Calculated properties

Cd2 S2 Se3 Te1 Zn4 (Cm) by HSE06 => computed bandgap energy 1.76 eV
In1 Mg3 Rh3 (R-3m), neutral In_i, 28-atom cell, chemical potentials of the pure elements by PBEsol => ΔE_f -0.96 eV
orthorhombic copper germanate, Fe_Ge, 1 out of 6 by r2SCAN (remark: not the ground state) => computed largest E_g near the Fermi energy 0.493 eV, computed occupied-unoccupied gap 0.000 eV [expt.: undoped CuGeO3 (Pmma): optical gap 3.5 eV (roughly, at an unstated temperature, from the absorption edge)]
beta-indium monoselenide, 2D slab, 1 layer thick by r2SCAN+D3(BJ) => cleavage energy E_cl 0.25 J/m²